First-principles data

Formula, Space group, System, Theory, Remark, Result, experiment
ordered SrTe0.75S0.25, Pm-3m, +1% [001] uniaxial strain, DFT (r2SCAN), -, volume 35.8 Å³/atom, -
LaY2B6, R-3m, ε_biax = +1% in the (0001) plane, PET-OMat-S (machine-learned potential), -, volume 12.9 Å³/atom, -
InB4N5, Imm2, -, DFT (LDA), -, volume 7.1 Å³/atom, -
ordered Cd0.5Hg0.5Se, Fd-3m, -, TM, -, theoretical band gap 0.00 eV, -
HfZr3Si8, P-1, -, DFT (LDA), doubtful: it includes the strain energy of another functional's geometry, energy of formation -0.74 eV/atom, -
Nb3Ag, Pm-3n, -, PET-OMat-S (machine-learned potential), -, bulk modulus 152 GPa, -
MnFe3Co2Ni2, Amm2, -, MACE-MPA-0 (machine-learned potential), -, lowest optical phonon at the zone centre (negative if imaginary) 114.5 cm⁻¹, -
NbMo3Se7Te, P3m1, -, rev-vdW-DF2, -, volume 21.4 Å³/atom, -
CsIF6, R-3m, -, PET-MAD-S 1.6 (machine-learned potential), -, volume 19.7 Å³/atom, -
SrCuO2, Cmmm, -, PBEsol+DMFT, -, largest lasting moment of a d shell in the paramagnet 0.787 μB; largest instantaneous moment of a d shell 0.918 μB, -
4H-SnS2, P63mc, pressure: 2 GPa, rev-vdW-DF2, -, theoretical band gap 0.77 eV, "SnS2 (4-layer polytype, P63mc) at ambient pressure: band gap = 2.22 eV (optical absorption)"
Bi10Te3, R-3m, -, SG4, -, density of states within about 0.4 eV of the Fermi level 0.185 states/eV per atom, -
MgSc2SiSe6, R-3, -, hybrid DFT (HSE06), -, elastic constant C33 111.9 GPa; elastic constant C44 26.30 GPa; Poisson's ratio (Hill average) 0.281; longitudinal speed of sound in a polycrystal 4.461 km/s; transverse speed of sound in a polycrystal 2.461 km/s; elastic Debye temperature 288.5 K, -
Pb4Mg2Se5Te, P-3m1, ε_biax = +1.2% in the (11-20) plane, DFT-PBEsol, -, "energy relative to the unstrained cell 2.253 meV/atom; mean in-plane stress, positive in tension 1.112 GPa", -
CrCo2, Cmcm, ε_biax = -1% in the (001) plane, PET-OMat-S (machine-learned potential), -, volume 10.5 Å³/atom, -
Hg3PI3, Pm, -, HSE12, -, theoretical smallest direct gap 1.825 eV; hole mass (harmonic mean over directions) 0.346 m_e, -
2H-CuGaO2, P63/mmc, "uniaxial [0001] strain of +2%, laterally clamped", DFT-PBEsol, -, "energy relative to the unstrained cell 6.257 meV/atom; uniaxial stress, positive in tension 9.379 GPa", -
C2H2N6O4, P21/c, pressure: 4.5 GPa, BEEF-vdW, -, volume 10.0 Å³/atom, "C2H2N6O4 (P21/c) at ambient pressure: volume = 11.47 Å³/atom (293 K, diffraction)"
LiNbO3-type ZnPbO3, R3c, -, r2SCANh, -, theoretical band gap 1.09 eV, -
Ni3Pt4Cu, P4/mmm, pressure: 5 GPa, hybrid DFT (HSE06), -, theoretical band gap 0.00 eV, -
C3H6N10O3, P1, at 8 GPa, rVV10, -, volume 7.7 Å³/atom, "C3H6N10O3 (P1) at ambient pressure: volume = 9.53 Å³/atom (296 K, diffraction)"
ordered Ba0.75Sr0.25Mg, P4/mmm, "uniaxial [001] strain of +3%, laterally clamped", DFT-PBEsol, -, theoretical band gap 0.00 eV, -
In2Ga3Al2P7, R3m, +1.5% [1-100] uniaxial strain, GFN1-xTB (tight binding), -, volume 23.2 Å³/atom, -
anorpiment (As2S3), P-1, at 2 GPa, mTASK, -, hole mass (harmonic mean over directions) 1.107 m_e; median energy of the optical transitions 6.386 eV, -
Ba2CoB2O6, R-3m, ε_biax = +2.4% in the (0001) plane, DFT-PBEsol, -, volume 12.4 Å³/atom, -
LiAlSe2, I-42d, -, SevenNet-0 (machine-learned potential), -, bulk modulus 35 GPa, -
LuTi2Ir2, I4/mmm, -, DFT-PBEsol, -, density of states within about 0.2 eV of the Fermi level 0.909 states/eV per atom, -
Si5C2Sn3, Cm, -, SevenNet-0 (machine-learned potential), -, lowest optical phonon at the zone centre (negative if imaginary) 40.13 cm⁻¹, -
Hf4Pt2In5, P2/m, ε_biax = -1.5% in the (001) plane, DFT (r2SCAN), -, lattice constant a 7.443 Å; lattice constant b 3.256 Å; lattice constant c 9.403 Å; density 12.26 g/cm³; mean distance to the nearest neighbour 2.802 Å; shortest distance from In to its first shell of neighbours 2.849 Å, -
CoPt7, Fm-3m, AFM stacking of FM (001) layers, DFT-PBEsol, -, theoretical band gap 0.00 eV, -
Cu4STe3, P4mm, -, r2SCAN+rVV10, -, density 6.610 g/cm³; mean distance to the nearest neighbour 2.474 Å; lattice constant a 3.772 Å; lattice constant c 11.81 Å; mean distance from the Cu site to its first shell of neighbours 2.559 Å, -
PbHg2Te3, P-3m1, at 3 GPa, TM, -, volume 27.8 Å³/atom, -